Calculated properties

Calculations on TiPtAl2 in P4/mmm with LAK yield a ΔE_f of -0.7 eV atom⁻¹.

Calculations on B2NP in P3m1, #156 (P = 4 GPa) with DFT (PBEsol) yield a computed VBM–CBM gap of 0.0 eV.

With DFT (LDA), we obtain for tetragonal HfO2 (+4.5% [001] uniaxial strain) a computed smallest valence-to-conduction band gap at the same k-point of 4.658 eV. In the lab, unstrained HfO2 (phase not stated) shows a smallest direct gap of 5.9 eV.

With DFT (LDA), we obtain for Na2PtBr6 in R-3, #148 (remark: doubtful) a harmonic average of the effective mass of holes over crystal directions of 2.906 m0.

Calculations on AgCuSn2 in P4/mmm with PET-MAD-S 1.6 (machine-learned potential) yield a ΔE_f of 0.2 eV atom⁻¹.

With PET-MAD-S 1.6 (machine-learned potential), we obtain for SrSn4Se5 in Immm, #71 a V/N of 28 A^3/atom.

With PBEsol on HSE06 bands + SOC, we obtain for zincblende CdS in F-43m, #216 (+1% [110] uniaxial strain) a μ_n (directional avg., T = 300 K) of 412.1 cm² V⁻¹ s⁻¹, an electron mobility parallel to the applied stress at 300 K of 419.1 cm² V⁻¹ s⁻¹, a μ_n (⊥ stress, avg., 300 K) of 408.6 cm² V⁻¹ s⁻¹, an orientation-averaged mobility of holes at 300 K of 31.02 cm² V⁻¹ s⁻¹, a hole mobility along the stress direction at 300 K of 25.44 cm² V⁻¹ s⁻¹ and an average hole mobility perpendicular to the stress at 300 K of 33.81 cm² V⁻¹ s⁻¹. As measured, unstrained CdS (P63mc) has a hole mobility of 0.005 m²/(V s) (300 K, pure). As measured, unstrained CdS (sphalerite, F-43m) has an electron mobility of 20 cm²/(V s).

With GW (G0W0 from HSE06), we obtain for Mg3ZnO4 in Cmmm, #65 (under biaxial strain of +2% in the (001) plane) a computed VBM–CBM gap of 6.1 eV.

With rVV10, we obtain for TeOH2 in Pca21, #29 a V/N of 13 A^3/atom.

With hybrid DFT (HSE06), we obtain for delafossite AgAlO2 in R-3m, #166 (-2.25% [1-100] uniaxial strain, lateral dimensions fixed) a computed VBM–CBM gap of 2.8 eV. In the lab, unstrained AgAlO2 (3-layer polytype, R-3m) shows a band gap of 3.2 eV (powder, diffuse reflectance).

With PBEsol+U, we obtain for CeIrSi3 in I4mm, #107 a D(E) averaged from about 0.2 eV below to about 0.2 eV above E_F of 1.270 states/eV per atom and a spin polarization near the Fermi level of 23.71 %.

Calculations on Ga3AlP4 in Pm, #6 with DFT (PBEsol) yield a ΔE_f of -0.4 eV atom⁻¹.

Calculations on Be3Zn2O5 in R3m, #160 with DFT (r2SCAN) yield a harmonic average of the effective mass of holes over crystal directions of 1.453 m0.

With DFT (r2SCAN), we obtain for HfPdGe in Pnma, #62 a compression modulus of 171 GPa.

Calculations on Al2AsSb in P3m1, #156 (P = 0.5 GPa) with SCAN yield a V/N of 26 A^3/atom.

Calculations on AgBS2 in C2/c, #15 with ωB97X yield a computed VBM–CBM gap of 7.3 eV.